Computed values

Q: What does SCAN give for the (010) surface of Sr3As4 [Fdd2] (8.9 Å film)?
A: The theoretical smallest direct gap is 0.965 eV.

Q: What does PW91 give for the (110) surface of BC8 Ge (4.9 Å film, hydrogen-capped)?
A: The theoretical smallest direct gap is 1.370 eV.

As measured, bulk CuCl (F-43m) has a band gap of 3.4 eV (direct).
Q: What does DFT-LDA give for a 2D form of CuCl [P4_2/ncm, tetragonal] (2 layers)?
A: The theoretical smallest direct gap is 2.256 eV.

Experiment gives BP (F-43m) a smallest direct gap of 4.25 eV (film, photo- and electroreflectance).
Task: estimate the HSE result for the (110) surface of zinc-blende BP [F-43m] (8.0 Å film).
Answer: theoretical smallest direct gap 2.024 eV

Q: What does r²SCAN+D3(BJ) give for tetragonal BaSnF4?
A: The theoretical smallest direct gap is 3.990 eV.

Q: What does RPBE give for the (10-10) surface of Mg3Cd3S3Te2Se [P31m, trigonal] (13.0 Å film)?
A: The theoretical smallest direct gap is 2.040 eV.

Task: estimate the HSEsol result for bulk Janus 3R-MoSSe.
Answer: theoretical smallest direct gap 2.152 eV

Task: estimate the HSEsol result for Bi3SbTe6 [Cm, monoclinic].
Answer: theoretical smallest direct gap 0.395 eV